## silver cadmium aluminum oxide AgCd2AlO4 [I-42m, no. 121], (100) surface, 12.6 Å thick
HSE12s results
calculated band-gap energy: 1.7 eV

## Zr2NiCu intermetallic [P21/m, no. 11], (010) surface, 6.2 Å thick
PBEsol results
calculated band-gap energy: 0.0 eV

## HfPd2In, (110) film, about 10 Å thick, with Mg for the outermost In
HSE06 results
calculated band-gap energy: 0.0 eV

## ordered Mg0.2Zn0.8Zr [P4/mmm, no. 123]
GAM results
calculated band-gap energy: 0.0 eV

## strontium copper germanide Sr2CuGe2 [C2/m, no. 12], (001) surface, 9.9 Å thick
HSE06 results
calculated band-gap energy: 0.0 eV

## W5Mo4 intermetallic [I4/mmm, no. 139], (110) surface, 13.3 Å thick
HSEsol results
calculated band-gap energy: 0.0 eV

## Sc3Co2Si4 [C2/m], (010) surface, 5.8 Å film
HSE06 results
calculated band-gap energy: 0.0 eV

## Zr5Fe4Rh intermetallic [P4/mmm, no. 123], (110) surface, 8.9 Å thick
HSE06 results
calculated band-gap energy: 0.0 eV

## Sr2In3Bi2 intermetallic [C2/m, no. 12], (110) surface, 9.5 Å thick
TM results
calculated band-gap energy: 0.0 eV

## FeSeS [P2/m, no. 10]
HSE06 results
calculated band-gap energy: 1.5 eV

## barium rhodium boride BaRh2B2 [I4/mmm, no. 139], (101) surface, 11.0 Å thick
rev-vdW-DF2 results
calculated band-gap energy: 0.0 eV

## In5PAsSb3 [Imm2]
HSE06 results
calculated band-gap energy: 0.2 eV

## ordered Ga0.4Al0.6P0.4Sb0.6 [Cm, no. 8]
PBEsol results
calculated band-gap energy: 0.3 eV

## (100) CaAgAsO4 surface [I-4, no. 82], 5.6 Å thick
vdW-DF2 results
calculated band-gap energy: 2.7 eV

## CaYIr2Ga intermetallic [Imm2, no. 44], (100) surface, 10.1 Å thick
r²SCAN results
calculated band-gap energy: 0.0 eV

## Cu2HgSiSeTe3 [Cm], (010) surface, 8.5 Å film
PBEsol results
remark: doubtful: the cells may differ in a second way, such as a distortion that only some of them made, so their differences needn't come from the stated change
calculated band-gap energy: 1.0 eV

## hafnium molybdenum arsenide HfMoAs [P-62m, no. 189]
r²SCAN+SOC results
calculated band-gap energy: 0.0 eV

## ordered LiGaSTe0.75Se0.25 [P1, no. 1]
B3LYP+SOC results
calculated band-gap energy: 3.2 eV

## palladium selenide Pd4Se [P-421c, no. 114]
PBEsol+DMFT results
calculated band-gap energy: 0.0 eV
expt.: band gap 0 eV (a metal, no gap)

## strontium lanthanum iron oxide Sr2LaFe3O9 [P-3m1, no. 164]
vdW-DF-C09 results
calculated band-gap energy: 0.0 eV

## (110) ordered In0.5Ga0.5Bi surface [C2/m, no. 12], 12.8 Å thick
HSE06 results
calculated band-gap energy: 0.0 eV

## (001) orthorhombic perovskite calcium zirconate surface, 11.1 Å thick
HSE03 results
calculated band-gap energy: 5.2 eV

## lanthanum aluminum germanide LaAl2Ge2 [P-3m1, no. 164], (11-20) surface, 6.4 Å thick
PBEsol results
calculated band-gap energy: 0.0 eV
expt.: bulk LaAl2Ge2 (P-3m1): band gap 0 eV (a metal, no gap)

## BaAg5Zn2 [Immm]
r²SCAN+rVV10 results
calculated band-gap energy: 0.0 eV

## sodium copper arsenide Na5CuAs2 [C2/m, no. 12]
r²SCAN results
calculated band-gap energy: 0.9 eV

## HfZrCoSi2 [I-4m2], (100) surface, 5.7 Å film
r²SCAN results
calculated band-gap energy: 0.0 eV

## Zr6CN4O [C2, no. 5]
HSE06 results
calculated band-gap energy: 0.0 eV

## MgV2O2F8 [C2/m, no. 12], two-dimensional structure, 1 layer thick
rVV10 results
calculated band-gap energy: 3.3 eV

## Hf2ZrC3 [I4/mmm]
r²SCAN+SOC results
calculated band-gap energy: 0.0 eV

## Ta6Co7 mu phase
PBEsol results
calculated band-gap energy: 0.0 eV

## PbSnPo2 [R-3m, no. 166]
HSE06 results
calculated band-gap energy: 0.2 eV

## magnesium mercury sulfide MgHg2S3 [Imm2, no. 44], (010) surface, 12.3 Å thick
PBEsol results
calculated band-gap energy: 1.1 eV